Computed values

As measured, NaBeAs (P63/mmc) has a volume of 18.85 Å³/atom (diffraction). We ran r2SCAN on NaBeAs (space group #187) and found that its volume is 19.0 Å³ per atom.
When ordered Hf0.5Zr0.5O2 (space group #115) (under 2.5 GPa pressure) is calculated with vdW-DF3-opt2, the volume is 11.0 Å³ per atom.
When NiCu3 (space group #47) is calculated with PBEsol, the volume is 11.0 Å³ per atom.
In the lab, LaCuO2 (R-3m) shows a volume of 18.10 Å³/atom (diffraction). When delafossite LaCuO2 (space group R-3m) is calculated with SevenNet-l3i5 (machine-learned potential), the volume is 18.3 Å³ per atom.
When RbBC (space group #194) is calculated with SCAN, the volume is 12.8 Å³ per atom.
When Ga3Al2AsSb4 (space group #44) (+0.75% axial strain in the [010] direction) is calculated with r2SCAN-L, the volume is 28.0 Å³ per atom.
When Pt (Fm-3m) is measured, the volume is 15.08 Å³/atom (diffraction). We ran PET-OMAD-S (machine-learned potential) on platinum (space group #225) and found that its volume is 15.0 Å³ per atom.
We ran PBEsol on LuSc3S4F4 (space group #107) ((110) biaxial strain, ε = +1.5%) and found that its volume is 14.0 Å³ per atom.
We ran r2SCAN on ScTiAl6 (space group #225) and found that its volume is 16.2 Å³ per atom.
We ran HSE06 on PbSi3C6 (space group #8) (under 10 GPa pressure) and found that its volume is 10.1 Å³ per atom.
We ran PBEsol on PbMg4Te2SSe2 (space group #8) and found that its volume is 23.5 Å³ per atom.
We ran r2SCAN+D3(BJ)-ATM on CaAg4P2 (space group #65) ((001) biaxial strain, ε = -0.8%) and found that its volume is 18.0 Å³ per atom.
When Cs2LiSbBr6 (space group Fm-3m) is calculated with LDA, the volume is 31.0 Å³ per atom.
When Cu2MoBr6 (space group #148) is calculated with HSE06+D3(BJ), the volume is 24.5 Å³ per atom.
We ran OFR2 on IrSiGe (space group #31) and found that its volume is 16.2 Å³ per atom.
We ran Stillinger-Weber (force field) on ordered Cd0.75Zn0.25Se (space group #38) and found that its volume is 26.4 Å³ per atom.